Simulation summary

KPtO6I [P312, #149] ((11-20) in-plane biaxial strain of -0.75%) was studied in DFT (LDA), where its energy relative to the unstrained cell equals 0.473 meV/atom and its mean in-plane stress, positive in tension equals -0.692 GPa.
Within DFT-PBEsol, AlTaGe [P4/nmm, #129] is found to have a volume of 17.3 Å³ per atom.
Ga6AlSb7 [I-4m2, #119] was studied in DFT-r2SCAN (remark: without LO-TO splitting), where its highest zone-center phonon equals 336 cm⁻¹.
Within DFT-HSE06, ZnCd3S3Se [P3m1] (at 1 GPa) is found to have a calculated band gap of 1.75 eV.
Within PET-OMat-S (machine-learned potential), Mg2RhAl3 [P63/mmc, #194] is found to have a shear modulus (Hill average) of 43.37 GPa, a Young's modulus (Hill average) of 112.7 GPa, an elastic constant C11 of 143.1 GPa, an elastic constant C12 of 68.07 GPa, an elastic constant C13 of 62.39 GPa and an elastic constant C33 of 170.2 GPa.
Au2Se2BrCl [P1, #1] was studied in HSE06+D3(BJ), where its volume equals 26.0 Å³ per atom.
Within DFT-r2SCAN, Sc5AgS8 [F-43m, #216] is found to have a lattice constant a of 10.73 Å, a density of 3.168 g/cm³ and a mean distance to the nearest neighbour of 2.497 Å.
Al5P2As3 [I-4m2, #119] was studied in PET-OMat-S (machine-learned potential), where its bulk modulus equals 73 GPa.
Within DFT-PBEsol, trigonal barium silicide [P-3m1, #164] is found to have a volume of 24.4 Å³ per atom. As measured, BaSi2 (P-3m1) has a volume of 25.20 Å³/atom (diffraction).
Ta2MoWS8 [P1, #1] was studied in optB86b-vdW (remark: doubtful: it includes the strain energy of another functional's geometry), where its energy of mixing from TaWS4 and TaMoS4 in the Cm structure equals -0.476 meV/atom.
Within PET-OMat-S (machine-learned potential), Ti2CuZn [Cmmm, #65] is found to have a volume of 15.1 Å³ per atom.
Within N12-SX, omega-zirconium is found to have a calculated band gap of 0.00 eV. In experiments on it, the band gap is 0 eV (ω, a metal, no gap).
Within HSE12s, LaRuCoB2 [I-4m2, #119] is found to have a volume of 14.5 Å³ per atom.
RbK3Na2P2 [P3m1, #156] (constrained to the RbK3Na2As2 lattice) was studied in LC-ωPBE, where its lowest optical phonon at the zone centre (negative if imaginary) equals 60.22 cm⁻¹.
Within DFT-r2SCAN, BaAl2AgGe [I4mm, #107] is found to have a density of states within about 0.2 eV of the Fermi level of 0.241 states/eV per atom, a Drude plasma energy (mean over directions) of 3.892 eV, a Drude plasma energy (in the basal plane) of 4.669 eV, a Drude plasma energy (along c) of 1.357 eV, a resistivity times mean free path, ρλ (mean over directions) of 24.93 10⁻¹⁶ Ω m² and a resistivity times mean free path, ρλ (in the basal plane) of 17.34 10⁻¹⁶ Ω m².
Within DFT-PBEsol, RbSnP [P3m1, #156] is found to have an elastic Debye temperature of 211.5 K.